Simulation summary

crystal & space group & method & remark & calculated band-gap energy [eV] & experiment \\
\hline
CdSc$_{2}$O$_{4}$ & Pnma & TASK & - & 4.8 & - \\
GeTe$_{2}$O$_{8}$ & C2/m & vdW-DF3-opt2 & - & 0.8 & - \\
Sr$_{2}$InSbO$_{6}$ & P2$_{1}$/c & HSE06 & - & 3.6 & band gap = 4.2 eV (powder, diffuse reflectance) \\
rhombohedral sodium metaniobate & R3c & DD-r²SCANH with spin-orbit coupling & - & 5.0 & NaNbO3 (perovskite, Pbcm): band gap = 3.3 eV \\
Na2CuAsS4 & I-4 & DD-RSH-CAM with spin-orbit coupling & - & 3.3 & - \\
CsTlSn$_{2}$S$_{3}$ & C2 & r²SCAN+rVV10 & - & 1.7 & - \\
ThOI$_{2}$ & P6$_{3}$/mmc & HSE06+D3 & - & 2.3 & - \\
NiAs-type MgTe & P63/mmc & HSE06 & - & 1.5 & MgTe (phase not stated): band gap = 3.49 eV \\
LiPdSn & P6$_{3}$/mmc & r2SCAN & - & 0.0 & - \\
ScPtP & F$\bar{4}$3m & r²SCAN+rVV10 & - & 0.4 & - \\
Ba2AuBi & Fm-3m & HSE06 & - & 0.8 & - \\
CaCo$_{4}$Sn$_{2}$Sb$_{10}$ & P1 & HSE06 & - & 0.3 & - \\
Cs$_{3}$RbPb$_{2}$Si$_{2}$ & P$\bar{4}$2c & HSE06 & - & 1.2 & - \\
aluminium antimonide & P6$_{3}$mc & HSE06 & - & 1.7 & AlSb (phase not stated): band gap = 1.6 eV (indirect, conduction minimum near X) \\
Sc4N3 & C2/c & r2SCAN & - & 0.0 & - \\
BiAsO$_{3}$ & P2$_{1}$/c & G0W0 with spin-orbit coupling & - & 4.3 & - \\
Li$_{2}$ZnAl$_{2}$(CN$_{2}$)$_{5}$ & C222 & DD-RSH-CAM with spin-orbit coupling & - & 6.9 & - \\
LiSc$_{2}$MgZn$_{2}$Ga$_{4}$Al$_{14}$ & P4mm & r2SCAN & - & 0.0 & - \\
Sn$_{3}$Ge$_{5}$Si$_{2}$O$_{20}$ & Cmm2 & r2SCAN & - & 2.5 & - \\
HfNS & P$\bar{3}$m1 & r²SCAN+rVV10 & - & 0.1 & - \\
Cs2SmReN4 & Pmn21 & DD-r²SCANH & 4f levels left out & 3.6 & - \\
DyBi2O4I & P4/mmm & HSE06 & 4f levels left out & 2.2 & - \\
lanthanum dititanate pyrochlore & - & HSE06 & - & 4.5 & La2Ti2O7 (monoclinic perovskite, P21): band gap = 3.8 eV \\
Si$_{2}$OS$_{3}$ & P$\bar{3}$1m & HSE06+D3 & - & 4.5 & - \\
Re$_{2}$BeB$_{2}$ & P4/mbm & r2SCAN & - & 0.0 & - \\
wurtzite LiF & P63mc & HSEsol & - & 10.0 & LiF (rock salt, Fm-3m): band gap = 13.7 eV (mostly low-temperature values) \\
Pb4Hf3TiO12 & Pm & HSE06 & - & 3.9 & - \\
lithium indium disulfide & Fd$\bar{3}$m & HSE06 & - & 2.6 & LiInS2 (Pna21): band gap = 3.56 eV (298 K) \\
Pb$_{4}$La$_{4}$Ti$_{7}$O$_{24}$ & Cmce & r²SCANh & - & 2.5 & - \\
BaPt$_{4}$Si$_{6}$P$_{6}$ & R$\bar{3}$ & HSE06 & - & 0.1 & - \\
Mg$_{2}$Hf(CN$_{2}$)N$_{2}$ & P$\bar{3}$m1 & DD-r²SCANH with spin-orbit coupling & - & 3.4 & - \\
HfOBr2 & Immm & vdW-DF-cx & - & 2.0 & - \\